Simulation summary

## In3 Ru1 (P4<sub>2</sub>/mnm, no. 136), uniaxial [110] strain of +2.4%
MACE-MPA-0 (machine-learned potential) results
remark: without LO-TO splitting
top optical phonon: 223 cm-1

## 1T-PtS<sub>2</sub> (P-3m1, no. 164), shear strain of +2.25% between the [1-100] and [0001] directions
MACE-MPA-0+D3(BJ) (machine-learned potential) results
remark: without LO-TO splitting
top optical phonon: 326 cm-1
experimental value: PtS2 (P-3m1): highest zone-centre phonon = 343 cm⁻¹ (film, Raman)